| formula | space group | case | functional | remark | result | measured |
|---|---|---|---|---|---|---|
| ScCrO2(OH)2 | Fdd2 | - | HSE06 | - | calculated E<sub>g</sub> 4.7 eV | - |
| ordered MgHf<sub>0.5</sub>Ti<sub>0.5</sub>O<sub>3</sub> | No. 146 | - | evGW0 from PBE | - | E<sub>g</sub>^dir (evGW₀) 6.83 eV | - |
| Y5Re2O12 | C2/m | - | PBE | - | net magnetic moment μ 0.0 Bohr magnetons per atom | - |
| Ce<sub>2</sub>IrIn<sub>8</sub> | No. 123 | - | PBE | - | net magnetic moment μ 0.0 Bohr magnetons per atom | - |
| ReO3-type CaHfF<sub>6</sub> | - | compare: unasked | PBEsol | - | GGA-PBEsol atomic volume 19.13 A^3/atom; PBEsol formation enthalpy ΔH<sub>f</sub> at 0 K -3.860 eV atom⁻¹ | - |
| RbLaTa2O7 | P312 | no spin | HSE06 | - | calculated E<sub>g</sub> 6.1 eV | RbLaTa2O7 (P4/mmm): optical gap = 3.88 eV (roughly, at an unstated temperature, from a Tauc plot, on a powder) |
| NaCuF<sub>3</sub> | No. 55 | - | r2SCAN | - | largest local moment 0.73 μ_B; saturation magnetisation μ_0M_s 0.00 T; ferromagnetic stabilization energy relative to the lowest competing magnetic order -48 meV per magnetic atom | - |
| GdCr<sub>2</sub>B<sub>6</sub> | No. 71 | - | r2SCAN | - | G-modulus 191 GPa; elastic modulus 452 GPa | - |
| InCl3 | Cmc21 | - | PBE | - | net magnetic moment μ 0.0 Bohr magnetons per atom | - |
| Mn<sub>2</sub>(SeO<sub>3</sub>)(SeO<sub>4</sub>) | No. 146 | - | r²SCAN+U+rVV10 | - | mean atomic volume 14 A^3/atom | - |
| Li<sub>2</sub>CrCl<sub>4</sub> | No. 15 | - | r²SCAN+U | - | largest local moment 3.46 μ_B; saturation magnetisation μ_0M_s 0.00 T; ferromagnetic stabilization energy relative to the lowest competing magnetic order -4 meV per magnetic atom | - |
| Ba<sub>3</sub>Al<sub>8</sub> | No. 71 | - | r2SCAN | the magnetic order is undecided | net magnetic moment μ 0.0 Bohr magnetons per atom | - |
| LiNi<sub>3</sub>O<sub>4</sub> | No. 214 | - | r²SCAN+U | the magnetic order is undecided | largest local moment 1.67 μ_B; saturation magnetisation μ_0M_s 0.17 T; magnitude of the spin polarisation of the Fermi-level density of states 100 %; ferromagnetic stabilization energy relative to the lowest competing magnetic order -14 meV per magnetic atom | - |
| BaZrF<sub>6</sub> | No. 166 | - | HSE06 | - | calculated smallest direct gap 8.79 eV | - |
| RbAuCl4 | C2/c | - | HSE06 | - | calculated E<sub>g</sub> 3.2 eV | optical gap = 2.37 eV (layered ABX4 type, monoclinic, powder absorption spectroscopy) |
| KTlSe<sub>2</sub> | No. 140 | - | HSE06 | - | mean atomic volume 30 A^3/atom | - |